{"formula": "CuMnO2", "sg": "P-1", "case": "under 5 GPa pressure", "xc": "PET-OMat-S (machine-learned potential)", "volume [Å³ per atom]": 11.6, "measured": "CuMnO2 (C2/m) at ambient pressure: volume = 11.38 Å³/atom (diffraction)"}
{"formula": "MnRuCo2Pb2", "sg": "P-3m1", "case": "uniaxially strained by -0.75% along [1-100]", "xc": "r2SCAN", "density of states within about 0.2 eV of the Fermi level [states/eV per atom]": 0.450, "spin polarisation near the Fermi level [%]": 14.04, "largest spin moment on one atom [μB]": 3.746}